How well do first-principles methods describe Ca2P2O7·2H2O (P-1)?

Volume: measured: 11.17 Å³/atom (diffraction) | calculated: r2SCAN+rVV10 10.77 Å³/atom; DFT (r2SCAN) 10.99 Å³/atom; the RPA on the volume (on r2SCAN's orbitals) 11.11 Å³/atom
Density: measured: 2.51 g/cm³ (triclinic); 2.55 g/cm³ (single crystal) | calculated: DFT (r2SCAN) 2.58 g/cm³; r2SCAN+rVV10 2.63 g/cm³